Ba3CaSb2O in P4/mmm by MACE-MPA-0 (machine-learned potential) → G_VRH 6.58 GPa, Hill Young's modulus E_H 18.26 GPa, elastic modulus C11 33.17 GPa, elastic modulus C12 18.48 GPa, elastic modulus C13 13.44 GPa, elastic modulus C33 105.4 GPa
Ti4TaC5 in R-3m by GFN1-xTB (tight binding) → G_VRH 162.2 GPa, Hill Young's modulus E_H 404.7 GPa, elastic modulus C11 490.7 GPa, elastic modulus C12 160.2 GPa, elastic modulus C13 164.1 GPa, elastic modulus C33 443.7 GPa
Cu in Fm-3m by GFN1-xTB (tight binding) → G_VRH 17.60 GPa, Hill Young's modulus E_H 48.85 GPa, elastic modulus C11 86.33 GPa, elastic modulus C12 65.28 GPa, elastic modulus C44 24.85 GPa, Poisson's ratio (Hill) 0.387 [expt.: shear modulus = 44 GPa (fcc), Young's modulus = 129.8 GPa (fcc), C11 = 169 GPa (fcc), C12 = 122 GPa, C44 = 75.39 GPa (single crystal, 300 K), Poisson's ratio = 0.34 (isotropic)]
Fe3Co2Ni in P2/m by MACE-MPA-0 (machine-learned potential) → G_VRH 78.25 GPa, Hill Young's modulus E_H 206.6 GPa, Poisson's ratio (Hill) 0.320, polycrystalline P-wave velocity 6.028 km/s, transverse wave speed c_T in a polycrystalline solid 3.100 km/s, Debye temperature from elastic constants 455.4 K
trigonal Te by revPBE+D3(BJ) (remark: doubtful) → G_VRH 28.94 GPa, Hill Young's modulus E_H 71.22 GPa, elastic modulus C11 68.94 GPa, elastic modulus C12 13.93 GPa, elastic modulus C13 39.23 GPa, elastic modulus C33 98.27 GPa [expt.: shear modulus = 16 GPa (trigonal), Young's modulus = 41.16 GPa (hexagonal), C11 = 32.57 GPa (trigonal, single crystal, 298 K), C12 = 8.45 GPa (single crystal), C13 = 24.9 GPa (single crystal), C33 = 71.7 GPa (single crystal)]
wurtzite InN in P63mc by DFT-PBE (remark: doubtful) → G_VRH 51.94 GPa, Hill Young's modulus E_H 136.3 GPa, elastic modulus C11 197.8 GPa, elastic modulus C12 93.91 GPa, elastic modulus C13 75.68 GPa, elastic modulus C33 204.8 GPa [expt.: C12 = 104 GPa (298 K); InN (P63mc): C11 = 225 GPa (film, grazing-incidence inelastic x-ray scattering), C13 = 108 GPa (film, grazing-incidence inelastic x-ray scattering), C33 = 265 GPa (film, grazing-incidence inelastic x-ray scattering)]
zinc-blende HfN by SevenNet-0 (machine-learned potential) → G_VRH 32.56 GPa, Hill Young's modulus E_H 92.22 GPa, energy relative to the rock-salt phase 260.7 meV atom⁻¹, Poisson's ratio (Hill) 0.416, polycrystalline P-wave velocity 4.579 km/s, transverse wave speed c_T in a polycrystalline solid 1.736 km/s [expt.: HfN (Fm-3m): shear modulus = 141 GPa (isotropic average); HfN (cubic, Fm-3m): Poisson's ratio = 0.25; HfN (rock salt, Fm-3m): Young's modulus = 411 GPa]
HgS in F-43m, on the lattice of HgSe by DFT (LDA) → G_VRH 19.61 GPa, Hill Young's modulus E_H 49.40 GPa, elastic modulus C11 49.74 GPa, elastic modulus C12 26.52 GPa, elastic modulus C44 27.85 GPa, Poisson's ratio (Hill) 0.260 [expt.: unstrained HgS (cubic, F-43m): C12 = 62.2 GPa, C44 = 26.4 GPa; unstrained HgS (β, F-43m): C11 = 81.3 GPa (300 K)]